DFT results

HSE06 run on monoclinic Po(NS)(NS2)7(AsF6)8 (space group #8) finished: calculated band gap = 1.60 eV
HSE06 run on triclinic La8MgGa7O24 (space group #2) finished: net moment = 0.03 μB/atom
r2SCAN run on cubic CuMn2Te4 (space group #227) finished: energy of formation = -0.38 eV/atom
HSE06 run on orthorhombic Dy3TaO7 (space group #20) (remark: 4f levels left out) finished: calculated least direct gap = 5.36 eV
HSE06 run on tetragonal Zr8Ge7WO32 (space group #82) (remark: the magnetic order is undecided) finished: net moment = 0.04 μB/atom
HSEsol run on monoclinic Be8SnSi8Sb15 (space group #5) finished: net moment = 0.00 μB/atom
r²SCAN+rVV10 run on AgIn32As7P24 (space group Cmm2), (001) surface finished: surface energy = 1.02 J/m2
HSE06 run on trigonal Ca4V2O9 (space group #165) finished: calculated band gap = 3.65 eV
r2SCAN run on Co2Al9 (space group P21/c) finished: root-mean-square Fermi velocity = 4.81 10⁵ m/s, plasma frequency along a = 3.84 eV, plasma frequency along b = 2.41 eV, plasma frequency along c = 3.02 eV
LDA run on rhombohedral Y2C (space group #166) finished: bulk modulus = 65 GPa
r2SCAN run on orthorhombic TiWB (space group #63), (150) surface plane finished: surface energy = 3.21 J/m2
r2SCAN run on tetragonal GdTiGe (space group #139) finished: largest atomic moment = 7.31 μB, magnetisation = 1.63 T, size of the spin polarisation at Fermi level = 40 %, lead of parallel spins over the best other order = 50 meV per magnetic atom; vs experiment: saturation moment per atom 2.333 μB (polycrystal, 10 K, saturation magnetisation)
r²SCAN+rVV10 run on cubic MoIn31P32 (space group #215) finished: bulk modulus = 71 GPa
r²SCAN+U+rVV10 run on triclinic Gd3CuO6 (space group #2) finished: energy of formation = -3.03 eV/atom
r2SCAN run on tetragonal Fe3Ni4 (space group #139) finished: mean energy of a set of vacancies = 1.74 eV
QSGW run on GaSb finished: least direct gap by QSGW = 1.17 eV; vs experiment: band gap 0.67 eV (direct)
r2SCAN run on CsBiTe2 (space group R-3m) finished: bulk modulus = 27 GPa
the study of a defect (r²SCAN, against HSE06's band edges) run on LuBiO4 (space group P4/nbm), interstitial Zn finished: defect's formation energy in mid-gap, under the growth that favours it = 0.67 eV, interstitial's formation energy in mid-gap, from its element = -2.42 eV
r²SCAN+rVV10 run on monoclinic SbB3O6 (space group #5), (20-1) surface plane finished: surface energy = 0.78 J/m2
HSE06 run on Lu2MoO6 (space group C2/c) finished: energy of the cheapest swap of two unlike atoms = 2.53 eV
HSE06 run on scheelite-type RbTcO4 (space group I41/a) finished: net moment = 0.00 μB/atom
HSE06+D3 run on MgGa2Se2S2 (space group R-3m) finished: calculated least direct gap = 2.51 eV, calculated band gap with spin-orbit coupling = 2.46 eV, density = 4.23 g/cm³, energy above competing phases = -9 meV/atom
r2SCAN run on tetragonal Sc11Ge10 (space group #139), (101) surface plane finished: adsorption energy of whole CH4 in r2SCAN = -0.29 eV
HSE06 run on tetragonal KCuO (space group #139) finished: calculated least direct gap = 2.92 eV
r2SCAN run on cubic Pb6SnO8 (space group #216) finished: shear modulus = 13 GPa, Young's modulus = 34 GPa
r2SCAN run on Ca3Ni2Ga3 (space group Cmcm) finished: net moment = 0.00 μB/atom
r2SCAN run on monoclinic Cs2Ti5O11 (space group #12) finished: bulk modulus = 52 GPa
RPBE run on BiIn2Te3 (space group Immm), (105) surface finished: work function = 4.30 eV
r²SCAN+rVV10 run on tetragonal La4Pb2Bi (space group #122), interstitial hydrogen finished: binding energy of one added H atom = 0.69 eV, volume that one added H atom takes up = 2.5 Å³, change of the cell's net moment with one H atom added = -1.1 μB
r²SCAN+rVV10 run on orthorhombic K2CdTe2 (space group #72) finished: volume = 37.5 Å³/atom
r²SCAN+rVV10 run on Fe5Ge (space group P-3m1), (11-20) surface finished: work function = 4.79 eV
r2SCAN run on monoclinic Zr6C5 (space group #12), La in dilute solid solution finished: heat of solution of La = 2.70 eV, heat of solution of La at saturation = 2.70 eV, change of volume by one atom of La = 10.8 Å³